PBEsol gives AlVO$_4$ (space group F$\bar{4}$3m, #216) (remark: without LO-TO splitting) a top zone-centre optical mode of 1037 cm^-1.
MACE-MPA-0 (machine-learned potential) gives Hg$_5$MgSe$_2$Te$_4$ (space group P3m1, #156) (remark: without LO-TO splitting) a top zone-centre optical mode of 245 cm^-1.
PBEsol predicts that Sr2CuO4 (space group I4/mmm) (remark: without LO-TO splitting) has a top zone-centre optical mode of 561 cm^-1.
HSE06 gives AlNiCu$_4$ (space group P4/mmm, #123) (remark: without LO-TO splitting) a top zone-centre optical mode of 278 cm^-1.
Experimentally, MoO2 (monoclinic, P21/c) has a highest zone-centre phonon of 740 cm⁻¹ (film, Raman spectroscopy). HSE06 predicts that rutile MoO$_2$ (remark: without LO-TO splitting) has a top zone-centre optical mode of 592 cm^-1.
PBEsol predicts that NaLa$_2$TaO$_6$ (space group P2$_1$/c, #14) (shear strain of +1.5% between the [010] and [100] directions) (remark: without LO-TO splitting) has a top zone-centre optical mode of 725 cm^-1.
rVV10 gives SbNTe (space group P2$_1$/c, #14) ((001)-plane biaxial strain: +3%, cell clamped out of plane) (remark: without LO-TO splitting) a top zone-centre optical mode of 2288 cm^-1.
PBEsol gives TiMoSi$_2$C$_4$ (space group P3m1, #156) (at 12 GPa) (remark: without LO-TO splitting) a top zone-centre optical mode of 815 cm^-1.
HSE06 predicts that CoSnCl$_5$F (space group P1, #1) (at 2 GPa) (remark: without LO-TO splitting) has a top zone-centre optical mode of 427 cm^-1.
PET-OMat-S (machine-learned potential) gives MgLi$_2$SnSe$_3$Te (space group Cm, #8) (remark: without LO-TO splitting) a top zone-centre optical mode of 329 cm^-1.
PBEsol predicts that CaPb$_3$Se$_4$ (space group Cmmm, #65) (remark: without LO-TO splitting) has a top zone-centre optical mode of 177 cm^-1.
rVV10 gives MoSeTe (space group P6$_3$mc, #186) (remark: without LO-TO splitting) a top zone-centre optical mode of 267 cm^-1.